Calculated properties

As measured, undoped GaTaO4 (P2/c) has a band gap of 4.61 eV (powder, diffuse reflectance). Within PBEsol, a nickel atom occupying a gallium lattice site in wolframite-type gallium orthotantalate (25% Ni doping) (remark: doubtful) is found to have a theoretical largest energy gap near the Fermi level of 1.262 eV.
Within r2SCAN, Au substituting for Zn (next to 9 Ni and 3 Zn) in Ni3Zn4 (P63/m) (1 in 16) is found to have a lattice parameter a of 6.842 Å, a lattice parameter c of 4.186 Å, a doped-site bond distance d_avg, averaged over the 12 nearest neighbours of 2.611 Å and a relative change in volume per atom of 1.524 %.
A hafnium atom occupying a zirconium lattice site (site 3 of 3) in NbZrCN (P3m1) (16.7% Hf doping) was studied in HSE06, where its DOS near EF (about ±0.4 eV) equals 0.191 states/eV per atom.
a (100)-oriented FeBaP surface (P4/nmm) (t_film = 9.5 Å) was studied in TM, where its DOS near EF (about ±0.2 eV) equals 1.030 states/eV per atom.
Within TM, an arsenic atom occupying a phosphorus lattice site in FeHfP (Pnma) (sublattice concentration 1/8) is found to have a DOS near EF (about ±0.4 eV) of 0.660 states/eV per atom.
Within r2SCAN+SOC, a chlorine atom occupying a sulfur lattice site (site 1 of 3) in MoTa4S3Se7 (Cm) (sublattice concentration 1/9) (remark: doubtful: the cells may differ in a second way, such as a distortion that only some of them made, so their differences needn't come from the stated change) is found to have a DOS near EF (about ±0.4 eV) of 0.469 states/eV per atom.
A germanium atom occupying an aluminum lattice site in Al2GaCuRh2Hf3 (Cm) (sublattice concentration 1/6) was studied in PBEsol (remark: doubtful: the average over energy may be far from the value at the Fermi level itself, and can even change the other way), where its DOS near EF (about ±0.4 eV) equals 0.364 states/eV per atom.
Ga2In6Te6SeS (P1) was studied in LDA, where its average volume per atom equals 26.2 Å^3/atom.